PET-OMat-S (machine-learned potential) run on Cu4HfIn4Pd4Ti2Zr (I-42m) finished: atomic volume = 17 Å3/atom
PET-OMat-S (machine-learned potential) run on Ag2Co6FeNi (Amm2) finished: formation enthalpy = 0.1 eV per atom
PBEsol run on GdNdO2 (R-3m) finished: magnetic moment per atom = 2.6 μB per atom
ωB97X run on KAuPSe3 (C2/m), +1.2% uniaxial strain along [100] finished: theoretical direct gap Eg,dir = 6.542 eV; vs experimental value: unstrained KAuPSe3 (C2/m): band gap = 1.93 eV (powder, 295 K, diffuse reflectance absorption edge)
HSE06 run on Y3HfO (Pm-3m) finished: atomic volume = 22 Å3/atom
SCAN run on Pt5Ru3 (Cmmm) finished: theoretical band gap Eg = 0.0 eV
SevenNet-0 (machine-learned potential) run on BaO9Sr2Ti3 (P-3m1) finished: compression modulus = 164 GPa
HSE06 run on NaSc2AsO6 (R3) finished: atomic volume = 11 Å3/atom